Simulation summary

[DFT (r2SCAN)] V5Sc3N (No. 123): volume = 16 Å³ per atom
[DFT (r2SCAN)] NbZrCN (No. 62): volume = 12 Å³ per atom
[DFT (r2SCAN)] Ag4AsSe4Cl (P21): volume = 25 Å³ per atom
[DFT (r2SCAN)] BeNi4Si (No. 99): volume = 10 Å³ per atom
[optB86b-vdW] TaS2 (tantalum disulfide) (No. 186): volume = 19 Å³ per atom [measured: TaS2 (Fmm2): volume = 35.06 Å³/atom (diffraction)]
[hybrid DFT (HSE06)] BeMg2P2 (No. 156): volume = 18 Å³ per atom
[DFT (r2SCAN)] MnSi3P5 (No. 1): volume = 16 Å³ per atom
[DFT (r2SCAN)] SnBa4 (No. 125): volume = 57 Å³ per atom
[DFT (r2SCAN)] LiMnFeSiN4 (I-4): volume = 10 Å³ per atom
[DFT (r2SCAN)] Nb7HfBaK7O24 (No. 160): volume = 13 Å³ per atom
[HSE06+D3] Bi2SrNa4 (No. 166): volume = 29 Å³ per atom
[DFT (r2SCAN)] LuNa7SeS (No. 156): volume = 33 Å³ per atom